{"formula": "orthorhombic Sc₃Se₂S", "sg": "Immm", "xc": "HISS", "computed band gap [eV]": 0.00}
{"formula": "monoclinic PtPd₂Au (112̄0) surface", "sg": "C2/m", "case": "4.2 Å thick", "xc": "HSE06", "computed band gap [eV]": 0.00}
{"formula": "monoclinic Y₂Ni₂Sn", "sg": "P2/m", "xc": "HSE06", "computed band gap [eV]": 0.00}
{"formula": "triclinic MnTa₂F₁₂", "sg": "P1̄", "case": "2D form, number of layers: 1", "xc": "HSE06", "computed band gap [eV]": 5.49}
{"formula": "Li2O", "sg": "Pnma", "case": "(010) surface, 4.6 Å film", "xc": "PBEsol+D3", "computed band gap [eV]": 2.50, "measured": "bulk Li2O (Fm-3m): band gap = 8.0 eV"}
{"formula": "hexagonal Ti₄SbN₂S", "sg": "P6̄m2", "xc": "HSEsol", "computed band gap [eV]": 0.00}
{"formula": "monoclinic Sc₃Te₂Se₂ (110) surface", "sg": "C2/m", "case": "11.1 Å thick", "xc": "HSE06", "computed band gap [eV]": 0.00}
{"formula": "tetragonal Sc₅Co₄Sn (110) surface", "sg": "P4/mmm", "case": "6.5 Å thick", "xc": "PBEsol", "computed band gap [eV]": 0.00}
{"formula": "tetragonal Sc₅ZrIn₄ (110) surface", "sg": "P4/mmm", "case": "9.3 Å thick", "xc": "vdW-DF3-opt1", "computed band gap [eV]": 0.00}
{"formula": "rock-salt indium monoselenide (001) surface", "sg": "Fm3̄m", "case": "11.6 Å thick", "xc": "HSE06", "computed band gap [eV]": 0.00, "measured": "bulk InSe (phase not stated): band gap = 1.3 eV (298 K, direct, bulk)"}
{"formula": "orthorhombic Ca₂GeS₄ (001) surface", "sg": "Fddd", "case": "3.8 Å thick", "xc": "HSE06", "computed band gap [eV]": 3.49}
{"formula": "rhombohedral ordered In₀.₂₅Al₀.₇₅P₀.₇₅Sb₀.₂₅ (112̄0) surface", "sg": "R3m", "case": "10.1 Å thick", "xc": "LDA", "computed band gap [eV]": 0.55}
{"formula": "MgGeSb2", "sg": "P3m1", "case": "(11-20) surface, 6.6 Å film", "xc": "r2SCAN", "computed band gap [eV]": 0.00}
{"formula": "tetragonal Ga₂SiSe (110) surface", "sg": "I4̄2d", "case": "10.0 Å thick", "xc": "HISS", "computed band gap [eV]": 1.54}
{"formula": "indium antimonide", "case": "(110) surface slab, ca. 8 Å thick, outermost antimony exchanged for arsenic", "xc": "HSE06", "computed band gap [eV]": 0.00}
{"formula": "orthorhombic ZnAlNO", "sg": "Pca2₁", "xc": "HSE06", "computed band gap [eV]": 3.64}
{"formula": "orthorhombic K₂PtSb₂", "sg": "Cmcm", "xc": "HISS", "computed band gap [eV]": 1.31}
{"formula": "orthorhombic Si₂CSn (100) surface", "sg": "Fmm2", "case": "9.2 Å thick", "xc": "LDA", "computed band gap [eV]": 0.71}
{"formula": "L10 VRh (110) surface", "case": "15.3 Å thick", "xc": "vdW-DF", "computed band gap [eV]": 0.00}
{"formula": "Mg4La2PtPd", "sg": "Amm2", "case": "(010) surface, 4.3 Å film", "xc": "HISS", "computed band gap [eV]": 0.00}
{"formula": "rhombohedral ordered Hf₀.₅Zr₃.₅V₃Fe₃W₂", "sg": "R3m", "xc": "PBEsol", "computed band gap [eV]": 0.00}
{"formula": "NbVSn2S6Se2", "sg": "Cm", "xc": "PBEsol+DMFT", "computed band gap [eV]": 0.00}
{"formula": "orthorhombic ordered Sc₂Hf₀.₅Ti₀.₅O₅", "sg": "Amm2", "xc": "PBEsol", "computed band gap [eV]": 3.21}
{"formula": "orthorhombic WReSSe₃", "sg": "Pmn2₁", "case": "2D form, number of layers: 1", "xc": "r2SCAN+D3(BJ)", "computed band gap [eV]": 0.00}